Calculations on K₂TlVSe₄ (#121) with PBEsol+DMFT yield a calculated energy gap of 1.23 eV. With B1WC, we obtain for Cs₂NaFeCl₆ double perovskite (strained +0.75% in shear between [001] and [110]) a calculated energy gap of 2.68 eV. Experimentally, Cs2NaFeCl6 (Fm-3m) has an optical gap of 2.48 eV (at 90 K, by optical absorption, on a single crystal). With r2SCANh, we obtain for HfTi₃Ru₂Pt₂Sb₄ (#5) a calculated energy gap of 1.54 eV. With rVV10, we obtain for CdGeN₂ (#160) a calculated energy gap of 0.00 eV. With hybrid DFT (HSE06), we obtain for Cu₂InAlOSe₃ (#1) a calculated energy gap of 0.96 eV. With HISS, we obtain for MgLu2HfO6 (R-3) (on the lattice of MgLa2HfO6) a calculated energy gap of 6.17 eV. Calculations on ZrV2O4 (Imma) (on the lattice of TiV2O4) with optPBE-vdW yield a calculated energy gap of 0.16 eV. With PBEsol+U, we obtain for NaCu₂PSe₄ (#121) a calculated energy gap of 1.17 eV. Calculations on Ga₂AlAs₃ (#119) (pressurized to 1 GPa) with HSE03 yield a calculated energy gap of 1.69 eV. Calculations on RuB2-type OsB₂ (under biaxial strain of +2% in the (001) plane, other dimensions fixed) with hybrid DFT (HSE06) yield a calculated energy gap of 0.00 eV. Measurements on unstrained OsB2 (Pmmn) find a band gap of 0 eV (a metal, no gap). Calculations on Ba₂Zn₂O₂SeTe (#156) with HISS yield a calculated energy gap of 2.28 eV. Calculations on TiNiGa (#189) with hybrid DFT (HSE06) yield a calculated energy gap of 0.00 eV.